Simulation summary

* Cu (space group Fm-3m): DFT-LDA density of states within about 0.2 eV of the Fermi energy 0.287 states/eV per atom, Fermi-surface average of vF 11.21 10⁵ m/s, shear modulus (VRH average) 63.08 GPa, Hill-averaged Young's modulus 170.0 GPa, single-crystal elastic constant C11 228.8 GPa, single-crystal elastic constant C12 163.9 GPa; vs expt.: shear modulus 48 GPa (fcc), Young's modulus 117 GPa (bulk material), C11 169 GPa, C12 122 GPa (cubic, 298 K)
* Ge3Si3N8 (space group P31c), +2% biaxial strain parallel to (0001): MACE-MPA-0 (machine-learned potential) mean atomic volume 11.9 A^3/atom
* Ni4InSi (space group P-6m2): SevenNet-l3i5 (machine-learned potential) (remark: without LO-TO splitting) highest optical phonon frequency at Γ 308 cm^-1
* W2C (space group P-31m), -1.5% biaxial strain parallel to (0001): PET-OMAD-S (machine-learned potential) energy relative to the unstrained structure 5.647 meV atom⁻¹, average in-plane stress (σxx + σyy)/2 (tensile > 0) -4.870 GPa
* Ca2Pd2Ge (space group Fdd2), -0.5% biaxial strain parallel to (100): GGA-PBEsol distance from germanium to the furthest atom in its first coordination sphere 2.508 angstrom, lattice strain perpendicular to the (100) planes 0.513 %
* Ta7NbC8 (space group C2/m): r2SCAN+D3(BJ) density of states within about 0.4 eV of the Fermi energy 0.307 states/eV per atom
* Ge6Si5C (space group P3m1), -0.8% biaxial strain parallel to (11-20): GGA-PBEsol unit-cell parameter a 3.784 angstrom, cell length c 18.76 angstrom, density ρ 4.172 g cm⁻³, nearest-neighbor distance averaged over all atoms 2.281 angstrom, shortest C–X distance (X in the first shell) 2.004 angstrom, distance from carbon to the furthest atom in its first coordination sphere 2.268 angstrom
* Te2SiO6 (space group P21/c): PW91 reciprocal of the direction-averaged inverse hole effective mass 1.886 m_0
* Sb (space group P4/mmm): PET-OMat-S (machine-learned potential) mean atomic volume 29.6 A^3/atom; vs expt.: Sb (R-3m): volume 30.21 Å³/atom (299 K, diffraction)
* In5GaSe6, freestanding sheet, ε_biax = +2.4% in plane: HSE06@PBE calculated minimum direct band gap 1.749 eV
* Bi2FeAlO6 (space group R3), +2% biaxial strain in the (0001) plane: HSE (remark: not the ground state) maximum site-projected spin moment 4.194 μB
* Ru (space group Fm-3m): r²SCAN mean atomic volume 13.6 A^3/atom; vs expt.: Ru (P63/mmc): volume 13.55 Å³/atom (diffraction)
* rock-salt ZnO (space group Fm-3m): MACE-MPA-0 (machine-learned potential) longitudinal acoustic velocity (polycrystalline average) 6.402 km/s, transverse sound velocity vt of the polycrystalline aggregate 3.178 km/s, θD from the mean sound velocity 490.0 K; vs expt.: ZnO (wurtzite, P63mc): Debye temperature 415.8 K (single crystal, 293 K, from elastic constants, ultrasonic pulse); ZnO (zincite, P63mc): longitudinal speed of sound 6.4 km/s, transverse speed of sound 2.95 km/s
* CaZn2N2 (space group P-3m1): DFT-LDA reciprocal of the direction-averaged inverse hole effective mass 0.244 m_0
* VW2Ge3Si3 (space group Cm): GGA-PBEsol density of states within about 0.2 eV of the Fermi energy 0.329 states/eV per atom
* ScIn3N4 (space group P3m1), -0.8% biaxial strain parallel to (0001): PET-MAD-S 1.6 (machine-learned potential) mean atomic volume 15.2 A^3/atom
* TiWAl6 (space group P4/mmm): GGA-PBEsol E_f -0.28 eV per atom
* VNCl (space group Cmmm): GGA-PBE net magnetization 0.18 μ_B/atom
* vacancy-ordered double perovskite Rb2TeCl6, -1.2% biaxial strain parallel to (001): GGA-PBEsol calculated bandgap 2.56 eV; vs expt.: unstrained Rb2TeCl6 (Fm-3m): optical gap 2.38 eV (300 K, diffuse reflectance)
* Ba2ZrSnO6 (space group P4/mmm), -1% uniaxial strain along [110]: rigid-ion Morse (force field) energy relative to the unstrained structure 1.253 meV atom⁻¹, σ_uniaxial (tensile > 0) -2.829 GPa
* Co3S4 (space group Fd-3m): GGA-PBE unit-cell parameter a 9.288 angstrom, density ρ 5.058 g cm⁻³, nearest-neighbor distance averaged over all atoms 2.164 angstrom, shortest Co–X distance (X in the first shell) 2.127 angstrom, distance from cobalt to the furthest atom in its first coordination sphere 2.257 angstrom; vs expt.: a = 9.416 Å (spinel), density 4.86 g/cm³ (linneite, cubic)
* anatase-type ZrO2: GGA-PBEsol (remark: without LO-TO splitting) highest optical phonon frequency at Γ 618 cm^-1; vs expt.: ZrO2 (monoclinic, P21/c): highest zone-centre phonon 753 cm⁻¹ (powder, Raman spectroscopy)
* TaW2CuAl7 (space group Cm): GGA-PBEsol E_f -0.13 eV per atom
* NaOH (space group R3m): GW (G₀W₀@PBEsol) calculated minimum direct band gap 6.391 eV